t-HfO2(100) (slab thickness = 9.0 Å) was studied in r²SCAN (remark: doubtful: it includes the strain energy of another functional's geometry), where its γ_surf equals 1.79 J/m².
fct PtCo was studied in GGA-PBEsol, where its ΔE_f equals -0.08 eV atom⁻¹.
Within PET-OMat-S (machine-learned potential), V2N in I4_1/amd, No. 141 is found to have an atomic volume of 10.9 Å³ per atom.
chalcopyrite GaCuSe2(110) (slab thickness = 7.9 Å) was studied in r²SCAN, where its ionization energy equals 5.31 eV.
Within GGA-PBEsol, TaN(10-10) in P-62m, No. 189 (slab thickness = 7.5 Å) is found to have an average nearest-neighbour interatomic distance of 2.078 Å, a film thickness measured between the outermost atomic centers of 5.590 Å and a minimum interatomic distance of 2.043 Å.
Within LDA, L10 NiCo(110) (slab thickness = 10.3 Å) is found to have a net magnetic moment μ of 1.18 Bohr magnetons per atom.
Within GGA-PBE, neutral oxygen in an interstitial position in AlGaIn2P4 in P-42m, No. 111 (32-atom cell, chemical potentials of the pure elements) is found to have a formation energy E_f of -2.11 eV.
Within GGA-PBE, Mo2Se3Te in Pmc2_1, No. 26 (remark: doubtful: it includes the strain energy of another functional's geometry) is found to have a ΔE_f of -0.55 eV atom⁻¹.
Within LDA, Cd2Sn2AsP3 in C2 is found to have a ΔE_f of -0.07 eV atom⁻¹.
GaAlBiScO6 in R3, No. 146 was studied in MACE-MPA-0 (machine-learned potential), where its elastic stiffness constant C44 equals 61.29 GPa, its frequency of the highest optical mode at Γ in the computed cell equals 661.0 cm⁻¹, its ΔE_mix vs. R3 ScBiAl2O6 and R3 ScBiGa2O6 equals 8.497 meV atom⁻¹, its Poisson's ratio (Voigt–Reuss–Hill average) equals 0.291, its polycrystalline longitudinal elastic wave velocity v_l equals 5.918 km/s and its speed of sound (shear waves, polycrystal) equals 3.210 km/s.
Experimentally, Ni3TeO6 (R3) has an ordered moment of 2.03 μB (for Ni, neutron powder diffraction). Within GGA-PBEsol, Ni3TeO6 in R3 (remark: not the ground state) is found to have a largest local magnetic moment (spin contribution) of 1.558 μB.
Within GGA-PBE, the (110) surface of HfZr2N3 in I4/mmm (9.2 Å film) is found to have a density of states N(E) averaged over approximately E_F ± 0.2 eV of 0.402 states/eV per atom.